First-principles data

In the lab, Sb2Te3 (R-3m) shows a volume of 31.24 Å³/atom (diffraction). With BEEF-vdW, we obtain for rhombohedral Sb2Te3 (R-3m, #166) an average volume per atom of 36 Å3/atom.

In the lab, Mn2O3 (Pbca) shows a volume of 10.43 Å³/atom (diffraction). With DFT-r2SCAN, we obtain for α-Mn2O3 (Pbca, #61) an average volume per atom of 10 Å3/atom.

As measured, HfPtSn (F-43m) has a volume of 20.94 Å³/atom (diffraction). Calculations on half-Heusler HfPtSn with PET-MAD (a learned potential that was trained on r²SCAN), at its own relaxed structure and not DFT's yield an average volume per atom of 21 Å3/atom.

In the lab, I5 Nb1 (P-1) shows a volume of 37.95 Å³/atom (diffraction). Calculations on I5 Nb1 (P-1, #2) with BEEF-vdW yield an average volume per atom of 47 Å3/atom.

Measurements on FeTiO3 (R-3) find a volume of 10.53 Å³/atom (diffraction). With revTPSS, we obtain for ilmenite FeTiO3 an average volume per atom of 10 Å3/atom.

When O6 Sr1 Ta2 (Pnma) is measured, the volume is 13.12 Å³/atom (diffraction). With MS2, we obtain for O6 Sr1 Ta2 (Pnma, #62) an average volume per atom of 13 Å3/atom.

When Ir1 S2 (Pnma) is measured, the volume is 16.54 Å³/atom (diffraction). With PBE0, we obtain for Ir1 S2 (Pnma, #62) an average volume per atom of 17 Å3/atom.

With DFT-r2SCAN, we obtain for B2 CoAl an average volume per atom of 11 Å3/atom.

Measurements on Co2TiGa (Fm-3m) find a volume of 12.50 Å³/atom (diffraction). Calculations on full-Heusler Co2TiGa with optB88-vdW yield an average volume per atom of 12 Å3/atom.

Measurements on Ni2VSn (Fm-3m) find a volume of 13.74 Å³/atom (diffraction). Calculations on L21 Ni2VSn with MS2 yield an average volume per atom of 13 Å3/atom.

Experiment gives NdVO4 (I41/amd) a volume of 14.39 Å³/atom (diffraction). Calculations on zircon-type NdVO4 with optB88-vdW yield an average volume per atom of 15 Å3/atom.

As measured, Ag3PO4 (P-43n) has a volume of 13.68 Å³/atom (diffraction). Calculations on body-centered cubic Ag3PO4 with DFT (LDA) yield an average volume per atom of 13 Å3/atom.

When LiI (Fm-3m) is measured, the volume is 27.00 Å³/atom (diffraction). With AM05, we obtain for cubic LiI an average volume per atom of 27 Å3/atom.

In experiments on Cr1 Cu1 O2 (R-3m), the volume is 10.91 Å³/atom (diffraction). With BLYP, we obtain for Cr1 Cu1 O2 (R-3m, #166) an average volume per atom of 12 Å3/atom.

In the lab, GaTe (C2/m) shows a volume of 29.94 Å³/atom (diffraction). Calculations on monoclinic GaTe (C2/m) with DFT (LDA) yield an average volume per atom of 28 Å3/atom.

Measurements on Fe1 Na1 O2 (Pna21) find a volume of 13.60 Å³/atom (diffraction). Calculations on Fe1 Na1 O2 (Pna21, #33) with DFT-r2SCAN yield an average volume per atom of 14 Å3/atom.

Experiment gives Bi2Fe4O9 (Pbam) a volume of 13.43 Å³/atom (diffraction). With HSEsol, we obtain for mullite-type Bi2Fe4O9 an average volume per atom of 13 Å3/atom.

As measured, CaFeSi2O6 (C2/c) has a volume of 11.23 Å³/atom (100 K, diffraction). With DFT-r2SCAN, we obtain for hedenbergite (CaFeSi2O6) an average volume per atom of 11 Å3/atom.

In experiments on PbVO2(SeO3)F (Pbca), the volume is 14.46 Å³/atom (293 K, diffraction). Calculations on PbVO2(SeO3)F (Pbca) with r²SCAN0 yield an average volume per atom of 14 Å3/atom.

With rVV10, we obtain for chalcopyrite CdSnAs2 an average volume per atom of 30 Å3/atom.

Experiment gives CuHg(SeO3)2 (P21/c) a volume of 14.51 Å³/atom (293 K, diffraction). With HSEsol, we obtain for CuHg(SeO3)2 (P21/c) an average volume per atom of 14 Å3/atom.

As measured, BaRuO3 (R-3m) has a volume of 13.78 Å³/atom (diffraction). Calculations on 9R-BaRuO3 (R-3m) with RPBE yield an average volume per atom of 15 Å3/atom.

Experimentally, SrBi2Nb2O9 (Cmc21) has a volume of 13.53 Å³/atom (diffraction). With DFT-r2SCAN, we obtain for ferroelectric SrBi2Nb2O9 an average volume per atom of 14 Å3/atom.

In the lab, Au1 Cl4 Rb1 (C2/c) shows a volume of 29.33 Å³/atom (diffraction). Calculations on Au1 Cl4 Rb1 (C2/c, #15) with LAK yield an average volume per atom of 29 Å3/atom.

Calculations on Eu (Im-3m, #229) with r²SCAN+rVV10 yield an average volume per atom of 42 Å3/atom.

With optB88-vdW, we obtain for Bi1 La1 Pd1 (F-43m, #216) an average volume per atom of 28 Å3/atom.

In the lab, Bi2Se3 (R-3m) shows a volume of 28.38 Å³/atom (diffraction). Calculations on rhombohedral Bi2Se3 with HSE06+D3 yield an average volume per atom of 27 Å3/atom.

Measurements on I3 Pb1 Tl1 (Cmcm) find a volume of 40.81 Å³/atom (diffraction). Calculations on I3 Pb1 Tl1 (Cmcm, #63) with vdW-DF3-opt2 yield an average volume per atom of 41 Å3/atom.

Measurements on Ba5(BO3)3F (Pnma) find a volume of 16.12 Å³/atom (293 K, diffraction). Calculations on Ba5(BO3)3F (Pnma) with HSE06+D3 yield an average volume per atom of 16 Å3/atom.

When PbF2 (Fm-3m) is measured, the volume is 17.46 Å³/atom (diffraction). Calculations on PbF2 (Fm-3m) with vdW-DF2 yield an average volume per atom of 19 Å3/atom.

As measured, HfPt (Pm-3m) has a volume of 16.85 Å³/atom (diffraction). With OFR2, we obtain for CrB-type HfPt an average volume per atom of 18 Å3/atom.

Measurements on Ti4O7 (P-1) find a volume of 10.57 Å³/atom (diffraction). Calculations on Ti4O7 (P-1) with vdW-DF3-opt2 yield an average volume per atom of 11 Å3/atom.